DFT results

Within r2SCAN+rVV10, a chemically disordered alloy of Sn0.939Si0.061Se2 in #164 is found to have a V/N of 26.1 Å3/atom.

A random alloy of NiAl0.233Sc0.767 in Pm-3m was studied in DFT-r2SCAN, where its V/N equals 14.7 Å3/atom.

In experiments on Y2SiO5 (C2/c), the volume is 13.83 Å³/atom (diffraction). Y2SiO5 in P21/c was studied in DFT-r2SCAN, where its V/N equals 12.5 Å3/atom.

A chemically disordered alloy of W1.5Fe0.5B in #140 was studied in DFT-r2SCAN (remark: The cell didn't keep the structure that is given, since the atoms of one kind of site moved 0.16 Å together, so its values are those of a distorted form), where its V/N equals 11.6 Å3/atom.